orthorhombic ScInN₂ (space group Cmmm)
functional: PET-OMAD-S (machine-learned potential)
volume: 12 A^3/atom

zinc aluminate spinel
functional: MACE-MPA-0+D3(BJ) (machine-learned potential)
volume: 10 A^3/atom
lab value: volume 9.44 Å³/atom (diffraction)

orthorhombic CdZn₂Se₃ (space group Imm2)
functional: PBEsol+D3(BJ)
volume: 24 A^3/atom

orthorhombic Ni₆Sn₂BiSb (space group Pmm2)
functional: GGA-PBE
volume: 16 A^3/atom